Computed values

At the DFT-r2SCAN level, LiRuIn2 (Fm-3m) shows a volume-normalized absorption cross section of a small nanosphere in water (400–700 nm) of 26 μm²/μm³ and a volume-normalized absorption cross section of a small nanosphere in water (700–1350 nm) of 5.9 μm²/μm³.
At the DFT-r2SCAN level, MnFe2AuN (P4/mmm) shows a bulk modulus of 185 GPa.
According to r2SCAN shifted to the HSE06 gap, LiCaPuF8 (C2) has a direct absorption edge (α = 1 μm⁻¹) of 3.27 eV, a theoretical onset energy in excess of the band gap Eg of 0.07 eV, a direct absorption edge (α = 10 μm⁻¹) of 4.54 eV, a direct optical absorption coefficient α at λ = 589 nm of 0.00 per μm and a maximum theoretical PV efficiency for a 0.5-micrometer-thick absorber (direct absorption only) of 1.8 %.
At the DFT-r2SCAN level, Sc3Se (I-4) shows a ⟨q_Bader⟩(Sc) of 0.64 e and a ⟨q_Bader⟩(Se) of -1.87 e.
At the r2SCAN+U level, Cs2LiCeI6 (Fm-3m) shows an onset of opposite-spin states below the top of the valence band of 0.44 eV and an E_CBM(opposite spin) − E_CBM of 0.91 eV.
At the DFT-r2SCAN level, Zr6CrTe2 (P-62m) shows a ΔEf of -0.49 eV/atom.
At the DFT-r2SCAN level, CrMn2Rh (P4/mmm) shows an average imaginary part of the interband relative permittivity (800–2500 nm) of 31.
At the DFT-r2SCAN level, Li8Pb3 (R-3m) shows a density of states at the Fermi level with spin-orbit coupling of 0.20 per eV per atom.
According to DFT-r2SCAN, Sc3MgPt2 (Pmc2_1) has an interband contribution to ε2 at 0.5 eV of 83, an interband contribution to ε2 at 0.75 eV of 44, an interband contribution to ε2 at 1 eV of 34, an interband contribution to ε2 at 1.25 eV of 21, an interband contribution to ε2 at 1.5 eV of 20 and an interband contribution to ε2 at 2 eV of 15.
According to DFT-r2SCAN, La3AgAu2 (P4/mmm) has an atomic volume of 27.1 Å³ per atom.
At the GW (G0W0 from r2SCAN) level, magnesium zirconate (R3c) shows a theoretical smallest direct band-gap energy Eg,dir of 7.23 eV, a Z(VBM) of 0.78, a spectral weight of the quasiparticle peak at the CBM of 0.81, a theoretical band gap with SOC of 7.20 eV and a theoretical lowest direct energy gap with spin–orbit effects of 7.20 eV.
According to DFT-r2SCAN, Ca3Cd2Tl (Cmmm) has a hyperbolic bandwidth of 0.00 eV and an average imaginary part of the interband relative permittivity (800–2500 nm) of 13.
According to r2SCAN+rVV10, AcBi3S6 (P2_1/m) has a number of 3p electrons per sulfur atom in filled states of 4.7 and a DOS-weighted average of E − E_VBM over occupied S 3p states of -2.08 eV.
At the DFT-r2SCAN level, Sc4ZrAl5 (P4/mmm) shows a real part of the dielectric constant at a wavelength of 633 nm of -0.82 and an ε2 at 633 nm of 31.
At the DFT-r2SCAN level, ZrCrAl (Imma) shows a local magnetic moment on Zr of 0.51 μ_B.
According to DFT-HSE06, lead bismuth oxyiodide (I4mm) has a theoretical electronic band gap of 2.63 eV. Experiment gives PbBiO2I (tetragonal, I4/mmm) a band gap of 1.92 eV (powder, UV-Vis diffuse reflectance).